formula & symmetry & case & method & remark & result & observed \\
\hline
Ca4Pt4AlCd & Pmmn & 2 + 2 superlattice & r2SCAN-L & - & mean density of states in a window of roughly ±0.4 eV centred on E$_{F}$ 0.419 states/eV per atom & - \\
MnFe & Pm-3m & - & PET-OMat-S (machine-learned potential) & - & ΔE$_{f}$ 0.08 eV per atom & - \\
FePdNi4 & P-3m1 & 1 + 1 superlattice & PBEsol & - & mean density of states in a window of roughly ±0.4 eV centred on E$_{F}$ 1.359 states/eV per atom; spin polarization near the Fermi level -54.31 %; max. atomic spin moment m$_{s}$ 2.551 μB & - \\
TaNb$_{2}$Ge$_{2}$ & P4/mbm, #127 & - & PET-MAD-S 1.6 (machine-learned potential) & - & bulk modulus B 165 GPa & - \\
ordered LaPd$_{2}$SbAs$_{0.5}$P$_{0.5}$ & P2$_{1}$/m, #11 & superlattice period 2 + 2 & r²SCAN & - & volume 20.9 A^3/atom & - \\
PdPtZn$_{2}$O$_{4}$ & R$\bar{3}$m, #166 & superlattice period 1 + 1 & PBEsol & - & mean density of states in a window of roughly ±0.4 eV centred on E$_{F}$ 0.612 states/eV per atom & - \\
TiSnO$_{4}$ & Pca2$_{1}$, #29 & superlattice period 2 + 2 & HSE06 & - & 50th-percentile optical transition energy 8.478 eV & - \\
ZrNbMo$_{2}$SiGe & P2$_{1}$, #4 & superlattice period 2 + 2 & r²SCAN & - & mean density of states in a window of roughly ±0.4 eV centred on E$_{F}$ 0.570 states/eV per atom & - \\
wurtzite cadmium(II) telluride & P6$_{3}$mc, #186 & - & HSE06 & - & volume 35.3 A^3/atom & CdTe (F-43m): volume = 34.01 Å³/atom (diffraction) \\
YNi$_{2}$Sb & P6$_{3}$/mmc, #194 & - & PBEsol & - & volume 17.0 A^3/atom & - \\
ordered Sr$_{0.5}$Ca$_{0.5}$MoO$_{4}$ & I$\bar{4}$, #82 & superlattice period 1 + 1 & MS-PBEl & doubtful: it includes the strain energy of another functional's geometry & ΔE$_{f}$ -2.50 eV per atom & - \\
In$_{2}$Ga$_{2}$PN$_{2}$Sb & P$\bar{4}$, #81 & superlattice period 2 + 2 & PBEsol & - & ΔE$_{f}$ -0.05 eV per atom & - \\
La$_{2}$TeSO$_{2}$ & C2/m, #12 & superlattice period 4 + 4 & PBEsol & - & volume 20.8 A^3/atom & - \\
ordered CsTe$_{0.5}$Se$_{0.5}$S$_{2}$ & P1, #1 & - & HSE06 & - & ΔE$_{f}$ -0.56 eV per atom & - \\
InGaSe$_{3}$ & R3m, #160 & - & LDA & doubtful: it includes the strain energy of another functional's geometry & ΔE$_{f}$ -0.53 eV per atom & - \\
CuAuNiSn$_{2}$ & P3m1, #156 & - & PBEsol & - & volume 17.3 A^3/atom & - \\
RhSn2 & Cmce & - & r²SCAN & - & ΔE$_{f}$ -0.40 eV per atom & - \\
Zr$_{2}$PdAuGa$_{2}$ & P$\bar{6}$m2, #187 & superlattice period 1 + 1 & PET-OMAD-S (machine-learned potential) & - & ΔE$_{f}$ -0.70 eV per atom & - \\
α-platinic oxide & P$\bar{3}$m1, #164 & - & HISS+SOC & - & harmonic mean of the directional hole effective masses 2.033 m₀ & - \\
IrCo4 & C2/m & - & PBEsol & - & length of lattice vector a 8.321 angstrom; lattice constant b 2.553 angstrom; lattice parameter c 6.124 angstrom; volumetric mass density 12.71 g/cm3; average nearest-neighbour interatomic distance 2.440 angstrom; β angle of the conventional unit cell 120.7 ° & - \\
ordered TaMo$_{0.5}$W$_{0.5}$N & P2$_{1}$/m, #11 & superlattice period 2 + 2 & PBEsol & - & volume 12.2 A^3/atom & - \\
ordered SnCdSe$_{0.5}$S$_{0.5}$Te & Pm, #6 & - & rev-vdW-DF2 & - & mean density of states in a window of roughly ±0.4 eV centred on E$_{F}$ 0.204 states/eV per atom & - \\
CsAgCdSe$_{2}$ & I$\bar{4}$m2, #119 & - & DD-PBE0 & - & calculated E$_{g}$ 1.73 eV & - \\
L12 TiIr$_{3}$ & Pm$\bar{3}$m, #221 & - & r²SCAN & - & length of lattice vector a 3.857 angstrom; volumetric mass density 18.07 g/cm3; average nearest-neighbour interatomic distance 2.728 angstrom; mean separation ⟨d⟩ between titanium and its 12 closest neighbors 2.728 angstrom & a = 3.858 Å (AuCu3 type) \\
Sr2AgPdAu8 & P-6m2 & 1 + 1 superlattice & PET-MAD-S 1.6 (machine-learned potential) & - & elastic tensor component C$_{44}$ 30.25 GPa; Poisson's ratio from the Hill-averaged bulk and shear moduli 0.361; aggregate compressional wave velocity V$_{P}$ 3.233 km/s; shear sound speed (polycrystalline) 1.509 km/s; Debye temperature from elastic constants 182.8 K & - \\
Nb2Co3Si & P63/mmc & - & r²SCAN & - & ΔE$_{f}$ -0.38 eV per atom & - \\
Pb$_{3}$SnS$_{4}$ & Pmm2, #25 & - & LDA & - & calculated E$_{g}$ 0.34 eV & - \\
BaEuCu2Se2F2 & P4mm & 1 + 1 superlattice & HSE06 & - & magnetic moment per atom 0.88 μ_B/atom & - \\
AgCuCdSnSe$_{2}$S$_{2}$ & P$\bar{4}$, #81 & superlattice period 2 + 2 & revPBE0 & - & calculated E$_{g}$ 1.48 eV & - \\
3R-tantalum disulphide & - & - & rev-vdW-DF2 & - & volume 19.3 A^3/atom & TaS2 (Fmm2): volume = 35.06 Å³/atom (diffraction) \\
CoZnGe & Amm2, #38 & - & rMS-RPBEl & - & calculated E$_{g}$ 0.00 eV & - \\
Mg$_{2}$Cd$_{2}$CoCu$_{3}$ & P4mm, #99 & superlattice period 1 + 1 & PBEsol & - & Hill-averaged shear modulus G$_{H}$ 34.58 GPa; aggregate Young's modulus Y (VRH) 92.51 GPa; highest Γ-point phonon frequency of the simulation cell 298.2 cm-1; Poisson's ratio from the Hill-averaged bulk and shear moduli 0.338; aggregate compressional wave velocity V$_{P}$ 4.390 km/s; shear sound speed (polycrystalline) 2.173 km/s & - \\